How well do first-principles methods describe YbNbO4 (C2/c)?

Band gap. Calculations give 4.53 eV with HSE06, 0.90 eV with r2SCAN and 0.00 eV with PBE. In the lab it is 4.9 eV (monoclinic fergusonite, powder, UV-vis diffuse reflectance).